First-principles data

| Compound | Space group | Case | measured | Theory | Magnetic moment [μB per atom] |
|---|---|---|---|---|---|
| SrCrFeO4 | Cmc21 | - | - | r2SCAN | 0.0 |
| AlCo2 | #227 | - | - | PBE | 0.8 |
| BiI3-type vanadium tribromide | - | - | - | rev-vdW-DF2 | 0.5 |
| MoFe2Al | #225 | - | - | PBE | 0.2 |
| MnCo | #123 | constrained to the MnPd lattice | - | PBE+rVV10L | 0.6 |
| HfZrVO6 | P3m1 | - | - | r2SCAN+rVV10 | 0.1 |
| Cs2MoHgF6 | Fm-3m | - | - | RPBE+U | 0.2 |
| BiMnS3 | #12 | - | - | rev-vdW-DF2 | 0.0 |
| MnRuAs | P-62m | -3% biaxial strain in the (0001) plane | unstrained MnRuAs (P-62m): net moment = 1.32 μB/atom (from the saturation magnetisation) | LAK | 1.4 |
| RuTaO4 | P21/c | - | - | PBE | 0.1 |
| CuIn2SnO6 | P-6m2 | at 10 GPa | - | LDA | 0.1 |
| HfNb2VO8 | #65 | +1.6% [001] uniaxial strain, lateral dimensions fixed | - | optB86b-vdW | 0.2 |
| layered Li2MnO3 | #12 | - | - | r2SCAN | 0.0 |
| MoVS4 | #164 | uniaxial strain ε = -1% along [1-100] | - | LDA | 0.0 |
| tetracobalt nitride | #221 | +2.4% [111] uniaxial strain, lateral dimensions fixed | - | LDA | 1.2 |
| Mn2SSe | #187 | under an applied pressure of 5 GPa | - | PBEsol | 0.0 |